Simulation summary

At the r2SCAN+rVV10 level, orthorhombic Bi2CdSr2 (space group #36) shows a D_calc of 6.72 g cm⁻³, a decomposition energy (negative if stable) of -10 meV per atom and a cohesive energy (E_coh) of 2.95 eV per atom.

According to DD-r2SCANH, Ca3Mg5Si4O16 (space group Pm) has a lowest direct band-to-band transition energy minus band gap in DD-r2SCANH of 0.00 eV.

According to r²SCAN, rhombohedral Ti2NaS4 (space group #166) has a D_calc of 3.07 g cm⁻³, a decomposition energy (negative if stable) of 37 meV per atom, a cohesive energy (E_coh) of 4.73 eV per atom and a density of states at the Fermi energy of 0.55 per eV per atom.

At the HSE06 level, tetragonal HgLiNaO2 (space group #129) shows a calculated lowest direct bandgap of 3.74 eV and a D_calc of 5.85 g cm⁻³.

At the HSE06 level, HgAl2Te4 (space group I-42m) shows a calculated lowest direct bandgap of 2.04 eV.

Experiment gives IrCeGe (Pnma) a volume of 19.52 Å³/atom (diffraction). At the r²SCAN level, orthorhombic IrCeGe (space group #62) shows a V/N of 19.7 A^3/atom.

At the r2SCAN+rVV10 level, monoclinic HfScSe4 (space group #10) shows a D_calc of 6.05 g cm⁻³, a cohesive energy (E_coh) of 5.11 eV per atom and a density of states at the Fermi energy of 0.396 per eV per atom.

When CdTe (F-43m) is measured, the volume is 34.01 Å³/atom (diffraction). According to PBE, CdTe (space group Cmcm) has a V/N of 40.9 A^3/atom.

At the r2SCAN+rVV10 level, orthorhombic AcTe2S (space group #63) shows a net magnetic moment μ of 0.00 μB per atom.

At the r²SCAN level, tetragonal AlCuRbF6 (space group #99) (bands: r2scan) shows a frontier d-band width of 2.01 eV, a largest hopping integral in the frontier d bands of 0.233 eV, an effective lattice dimensionality set by the strong intersite hopping amplitudes of 2 and a spread of the on-site energies of the frontier d orbitals of 0.65 eV.

At the r2SCAN+rVV10 level, cubic VNiTl2Cl6 (space group #225) shows a V/N of 23.0 A^3/atom.

At the r²SCAN level, Ni2(BO3)(CO3) (space group P2/c) shows a net magnetic moment μ of 0.30 μB per atom.

At the HSE06 level, BiBO2F2 (space group P21) shows a net magnetic moment μ of 0.00 μB per atom.

According to r2SCAN, harmonic, monoclinic NaGeO5As (space group #15) has a lowest Γ-point optical phonon frequency (r2SCAN, negative if imaginary) of 96 cm-1, a highest zone-centre mode frequency from r²SCAN, neglecting LO–TO splitting of 926 cm-1, a r2SCAN frequency of the softest cell-doubling mode (imaginary shown as negative) of 75 cm-1, a phonon ω_min (r2SCAN, negative if imaginary, else 0) of 0 cm-1, a maximum phonon energy ħω_max (r²SCAN) of 937 cm-1 and an average phonon frequency ⟨ω⟩ calculated with r2SCAN of 404 cm-1.

According to HSE06, tetragonal ZnK2SiS4 (space group #82) has a calculated band gap of 4.42 eV.

At the r2SCAN+rVV10 level, tetragonal Cs2N3Br (space group #127) shows a V/N of 26.6 A^3/atom.

According to r²SCAN, orthorhombic AgNaO2 (space group #63) has a bulk modulus K of 50 GPa.

According to HSE06, orthorhombic Fe2KSe3 (space group #63) has a calculated lowest direct bandgap of 2.17 eV.

According to r²SCAN, tetragonal Ti2Sr2BaO7 (space group #139) (non-spin-polarized) has a V/N of 13.3 A^3/atom.

According to HSE06, monoclinic PdSCl (space group #12) has a calculated lowest direct bandgap of 2.20 eV.

According to r²SCAN, triclinic Al2Ni3FeSi2 (space group #1) has a V/N of 11.4 A^3/atom.

According to r2SCAN+rVV10, tetragonal FeCs2Cl5 (space group #123) has a ΔEf of -1.82 eV per atom.

According to r²SCAN, orthorhombic Ru9Hf (space group #51) has a V/N of 14.2 A^3/atom.

At the PBE level, rhombohedral Ni4Co3Tm3B2 (space group #160) shows a V/N of 12.9 A^3/atom.